Computed values

| formula | symmetry | functional | result | experiment |
|---|---|---|---|---|
| RbCu₂VS₄ | Ama2 | vdW-DF3-opt2 | lattice constant a 7.293 Å; lattice constant b 18.012 Å; lattice constant c 5.376 Å | a = 7.382, b = 18.187, c = 5.413 Å (293 K, diffraction, on the paper's own axes) |
| AlB2-type manganese diboride | - | LAK | spin moment of Mn 3.22 μB | ordered moment 2.6 μB (for Mn, 77 K) |
| Sc₅Ga₃ | P6₃/mcm | PBE+D3 | net magnetic moment 0.00 μB/atom | - |
| α-lithium nitride | - | DFT-r2SCAN | calculated band gap 1.38 eV | band gap 2.2 eV (300 K) |
| chalcopyrite CuGaTe2 | I-42d | SCAN | formation energy -0.28 eV/atom | formation enthalpy -168.2 kJ/mol |
| scheelite SrWO4 | I41/a | B3LYP | highest phonon at Γ with LO-TO splitting 933 cm⁻¹ | - |
| GdScS₃ | Pnma | vdW-DF2 | volume 23.1 Å³/atom | volume 21.24 Å³/atom (diffraction) |
| BaCuSF (barium copper sulfur fluoride) | P4/nmm | r2SCAN0 | lattice constant a 4.105 Å; lattice constant c 9.025 Å | a = 4.123, c = 9.033 Å |